| formula | space group | system | method | remark | result | observed |
|---|---|---|---|---|---|---|
| WO$_3$ | R3c | - | DFT (LDA) | - | magnetic moment per atom 0.0 μ_B/atom | - |
| Ni$_6$Ga$_2$B | Fm-3m | - | DFT (r2SCAN) | - | E$_{form}$ -0.3 eV atom⁻¹ | - |
| Li$_5$Nb$_5$W$_3$O$_{24}$ | P1 | - | DFT (r2SCAN) | - | mean atomic volume 11 Å³/atom | - |
| GaB$_2$F$_7$ | P1 | - | r2SCAN+rVV10 | - | magnetic moment per atom 0.0 μ_B/atom | - |
| NaLiZnO$_2$ | P3m1 | - | DFT (r2SCAN) | - | E$_{form}$ -1.7 eV atom⁻¹ | - |
| CaCo$_2$Si$_2$ | I4/mmm | - | phonons alone in r2SCAN, at 300 K | - | electron mean free path λ (300 K) 14.6 nm | - |
| BaSrBr4 | Pmc21 | - | TASK | - | calculated smallest vertical gap minus fundamental gap at the TASK level 0.03 eV | - |
| Ra$_2$BeCl$_6$ | Fm-3m | - | time-dependent LDA | - | energy of the dominant peak in the electron energy-loss spectrum from time-dependent DFT 23.8 eV | - |
| CsPd2AuTe4 | Cmmm | - | DFT-PBE | - | magnetic moment per atom 0.0 μ_B/atom | - |
| SrPtO$_2$ | C2/m | temperature: 300 | Boltzmann equation in PET-MAD, on a structure that the potential relaxed and DFT didn't | - | Tr(κ$_L$)/3 at 300 K (BTE, ML interatomic potential) 15.11 W/m·K; maximum directional lattice thermal conductivity κ$_{lat}$ at T = 300 K (BTE with MLIP force constants) 28.87 W/m·K; lattice thermal conductivity along the least conductive direction at 300 K (BTE, machine-learned potential) 5.94 W/m·K; MLIP-based Boltzmann-transport lattice thermal conductivity anisotropy (highest/lowest direction) at 300 K 4.86; orientation-averaged phonon thermal conductivity at 300 K excluding phonon-isotope scattering (BTE with MLIP force constants) 15.20 W/m·K; MLIP-BTE average phonon linewidth normalized by frequency at 300 K 1.7 % | - |
| Na2TeO3 | Cm | - | DFT (r2SCAN) | - | mean atomic volume 15 Å³/atom | Na2TeO3 (P21/c): volume = 14.67 Å³/atom (diffraction) |
| KNi$_3$PbS$_2$ | R-3m | - | DFT (r2SCAN) | the magnetic order is undecided | largest atomic magnetic moment 0.40 Bohr magnetons; saturation magnetisation μ_0M_s 0.08 T; magnitude of the spin polarisation of the Fermi-level density of states 94 %; energy by which FM order is favored over the best competing order 0.0 meV per magnetic atom | - |
| NaAuIn$_2$ | Cmcm | - | r2SCAN+rVV10 | - | magnetic moment per atom 0.0 μ_B/atom | - |
| ThZrN$_2$S | P3m1 | - | DFT (r2SCAN) | - | average electron effective mass 0.53 m₀ | - |
| BaHgO$_2$ | R-3m | - | DFT (r2SCAN) | - | density 6.44 g/cm^3; energy relative to competing phases -171 meV atom⁻¹; cohesive energy per atom 3.82 eV atom⁻¹ | - |
| A15 Mo3Si | Pm-3n | - | DFT (r2SCAN) | - | density 8.97 g/cm^3; DOS at E$_F$ 0.42 per eV per atom | density = 8.97 g/cm³ (A15, from lattice constants, X-ray) |